First-principles data

LAK run on Cd3STe2 in No. 119 finished: calculated bandgap = 1.13 eV
PBE+D3(BJ) run on W3TaS8 in No. 25, P = 4 GPa finished: calculated bandgap = 0.00 eV
r²SCAN run on Sn8CuAu in No. 21, under +3% shear between [100] and [001] finished: calculated bandgap = 0.00 eV
GGA-PBEsol run on La2O2Se in No. 164, -1% uniaxial strain parallel to [0001] finished: calculated bandgap = 2.40 eV
HSE06@PBE run on Pb2Cs2Cl3Br3 in No. 99, P = 1 GPa finished: calculated bandgap = 2.61 eV; vs lab value: CsPbBr1.5Cl1.5 (alloy, Pnma) at ambient pressure: band gap = 2.6 eV (diffuse reflectance)
PBE0@PBE run on vacancy-ordered double perovskite HfCs2I6, ε_biax = +2% in the (110) plane finished: calculated bandgap = 3.96 eV
revPBE run on AlGaInN3 in No. 8 finished: calculated bandgap = 1.30 eV
r²SCAN run on Ni2Ir3RuSi3 in No. 156, -1% uniaxial strain parallel to [0001] finished: calculated bandgap = 0.00 eV
PBE0 run on GaScN2 in No. 227 finished: calculated bandgap = 3.27 eV
GGA-PBEsol run on Nb5Si3 in I4/mcm, +1% biaxial strain in the (001) plane finished: calculated bandgap = 0.00 eV; vs lab value: unstrained Nb5Si3 (I4/mcm): band gap = 0 eV (metallic, no gap)
HSE06@PBE run on SnSe2 in Ibam, +0.5% uniaxial strain along [100] finished: calculated bandgap = 2.16 eV; vs lab value: unstrained SnSe2 (1T layered hexagonal (trigonal), P-3m1): band gap = 1.0 eV (optical absorption)
TPSS run on NbLuN2Br2, nanosheet finished: calculated bandgap = 0.85 eV